Computed values

With GGA-PBEsol, we obtain for YCoNiB2 (I-4m2, no. 119) a V/N of 11.4 Å³ per atom. Calculations on GeSi2 (I41/amd, no. 141) with LDA yield a V/N of 20.5 Å³ per atom. Experiment gives BeO (P63mc) a volume of 6.90 Å³/atom (diffraction). With r2SCAN+D3(BJ)-ATM, we obtain for wurtzite BeO (P63mc, no. 186) a V/N of 6.8 Å³ per atom. Calculations on Al2GaBAs4 (Pmm2) with r²SCAN yield a V/N of 20.4 Å³ per atom. Calculations on AgIn (I41/amd, no. 141) with r2SCAN-L yield a V/N of 21.0 Å³ per atom. Calculations on ZnSbI (Cmcm) with r2SCAN+rVV10 yield a V/N of 33.7 Å³ per atom. Calculations on Rb2PtTe2 (Immm) with r²SCAN yield a V/N of 35.4 Å³ per atom. With LDA, we obtain for KAgCdS2 (P2/c, no. 13) a V/N of 24.0 Å³ per atom. Calculations on Hf3CO2 (Immm) (+2% biaxial strain in the (001) plane) with HSE06 yield a V/N of 12.2 Å³ per atom. Calculations on PbSn5Te6 (C2/m) with PET-MAD-S 1.6 (machine-learned potential) yield a V/N of 33.0 Å³ per atom. With HISS, we obtain for Ti5HfN6 (P-3m1, no. 164) a V/N of 9.6 Å³ per atom. With optB88-vdW, we obtain for MgGeSbAsO8 (Cm, no. 8) a V/N of 12.1 Å³ per atom. As measured, unstrained CaGeO3 (Pnma) has a volume of 10.32 Å³/atom (diffraction). With rigid-ion Morse (force field), we obtain for CaGeO3 perovskite (Pnma, no. 62) (+0.5% [001] uniaxial strain) a V/N of 10.5 Å³ per atom. With r²SCAN, we obtain for Sr4ZnO5 (I4/mmm, no. 139) a V/N of 15.9 Å³ per atom. Calculations on BaSrZnAs2 (Cmc21, no. 36) with HSE12s+SOC yield a V/N of 29.0 Å³ per atom. With HSE06, we obtain for Pb2Cd2S3Te (Cm) (-0.8% uniaxial strain along [010]) a V/N of 26.2 Å³ per atom.